Simulation summary

Compound & Space group & Functional & Volume [Å³/atom] & expt. \\
\hline
Mn$_7$O$_6$F$_2$ & Imm2, No. 44 & r2SCAN+U & 13.4 & - \\
NH4P4NH2I8 & P1 & r2SCAN+D4 & 27.8 & - \\
Sb$_2$O$_3$ & P3$_2$21, No. 154 & PBE & 17.4 & Sb2O3 (Fd-3m): volume = 17.34 Å³/atom (diffraction) \\
Sr(ClO$_4$)$_2$ & C2/m, No. 12 & r²SCAN & 12.8 & Sr(ClO4)2 (Pbca): volume = 14.79 Å³/atom (298 K, diffraction) \\
BaTe$_2$ & C2/c, No. 15 & r²SCAN & 41.6 & - \\
Ni$_5$Be$_5$P & R3m, No. 160 & r²SCAN & 9.1 & - \\
CaSi2CN2 & Cmc21 & r²SCAN & 11.4 & - \\
AuInSe$_2$ & P-42$_1$m, No. 113 & r2SCAN+rVV10 & 26.8 & - \\